{"formula": "orthorhombic NbLa3O7", "sg": "Cmcm", "case": "(001) in-plane biaxial strain of -3.6%", "expt.": "NbLa3O7 (Cmcm): a = 11.167, b = 7.629, c = 7.753 Å (diffraction, on the paper's own axes)", "xc": "r²SCAN", "cell parameter a [Å]": 10.78, "b-axis length [Å]": 7.284, "c [Å]": 7.992, "mass density [g/cm³]": 6.579, "average nearest-neighbour interatomic distance [Å]": 2.127, "shortest Nb–X distance (X in the first shell) [Å]": 1.964}
{"formula": "FeAl", "sg": "Pm-3m", "expt.": "a = 2.909 Å (CsCl type), density 5.56 g/cm³", "xc": "GGA-PBEsol", "cell parameter a [Å]": 2.844, "mass density [g/cm³]": 5.979, "average nearest-neighbour interatomic distance [Å]": 2.463}
{"formula": "orthorhombic VNbTi2S8", "sg": "Pmmm", "xc": "GGA-PBE", "cell parameter a [Å]": 3.350, "b-axis length [Å]": 8.339, "c [Å]": 8.381, "mass density [g/cm³]": 3.518, "average nearest-neighbour interatomic distance [Å]": 2.371, "shortest S–X distance (X in the first shell) [Å]": 2.333}
{"formula": "tetragonal SnTiHfSiO8", "sg": "I-4m2", "case": "external pressure of 8 GPa", "xc": "GGA-PBEsol", "cell parameter a [Å]": 6.420, "c [Å]": 6.370, "mass density [g/cm³]": 6.339, "average nearest-neighbour interatomic distance [Å]": 1.799, "shortest O–X distance (X in the first shell) [Å]": 1.625, "longest O bond length in the first coordination shell [Å]": 1.905}
{"formula": "hexagonal Zn3Mn", "sg": "P63/mmc", "expt.": "a = 2.75 Å (ε', Ni3Sn type, hcp subcell, metastable quenched phase)", "xc": "GGA-PBE", "cell parameter a [Å]": 5.469, "c [Å]": 4.327, "mass density [g/cm³]": 7.440, "average nearest-neighbour interatomic distance [Å]": 2.670, "minimum pair distance r_min around Zn sites [Å]": 2.670}
{"formula": "trigonal Co8RhRu", "sg": "P3m1", "xc": "GGA-PBE", "cell parameter a [Å]": 2.571, "c [Å]": 20.27, "mass density [g/cm³]": 9.667, "average nearest-neighbour interatomic distance [Å]": 2.491, "shortest Rh–X distance (X in the first shell) [Å]": 2.571, "longest Rh bond length in the first coordination shell [Å]": 2.609}
{"formula": "trigonal Co2Mn", "sg": "P-3m1", "xc": "DFT-LDA", "cell parameter a [Å]": 2.393, "c [Å]": 5.882, "mass density [g/cm³]": 9.833, "average nearest-neighbour interatomic distance [Å]": 2.380, "shortest Mn–X distance (X in the first shell) [Å]": 2.380, "longest Mn bond length in the first coordination shell [Å]": 2.393}
{"formula": "Zr2TiC3", "sg": "P-3m1", "xc": "GGA-PBE", "cell parameter a [Å]": 3.255, "c [Å]": 7.930, "mass density [g/cm³]": 6.080, "average nearest-neighbour interatomic distance [Å]": 2.283}
{"formula": "tetragonal Ga6PdLa", "sg": "P4/mmm", "case": "(110) in-plane biaxial strain of -3.6%", "expt.": "unstrained Ga6PdLa (P4/mmm): a = 4.376, c = 7.923 Å (single crystal, single-crystal X-ray diffraction)", "xc": "GGA-PBE", "cell parameter a [Å]": 4.459, "c [Å]": 7.709, "mass density [g/cm³]": 7.214, "average nearest-neighbour interatomic distance [Å]": 2.630, "shortest Pd–X distance (X in the first shell) [Å]": 2.592, "longest Pd bond length in the first coordination shell [Å]": 2.592}
{"formula": "monoclinic Mo3WSe4Te4", "sg": "Pm", "case": "(001) in-plane biaxial strain of +1.5%", "xc": "rev-vdW-DF2", "cell parameter a [Å]": 6.005, "b-axis length [Å]": 3.471, "c [Å]": 13.53, "mass density [g/cm³]": 7.642, "average nearest-neighbour interatomic distance [Å]": 2.615, "shortest W–X distance (X in the first shell) [Å]": 2.556}
{"formula": "monoclinic ZrGe3Si2N8", "sg": "C2", "case": "(001) in-plane biaxial strain of +1.5%", "xc": "GGA-PBEsol", "cell parameter a [Å]": 9.810, "b-axis length [Å]": 6.787, "c [Å]": 6.628, "mass density [g/cm³]": 4.945, "average nearest-neighbour interatomic distance [Å]": 1.791, "shortest Zr–X distance (X in the first shell) [Å]": 2.024}
{"formula": "rhombohedral Al2PSb", "sg": "R3m", "case": "(0001) in-plane biaxial strain of +2%", "xc": "GGA-PBEsol", "cell parameter a [Å]": 4.188, "c [Å]": 20.03, "mass density [g/cm³]": 3.384, "average nearest-neighbour interatomic distance [Å]": 2.466, "shortest P–X distance (X in the first shell) [Å]": 2.373, "longest P bond length in the first coordination shell [Å]": 2.503}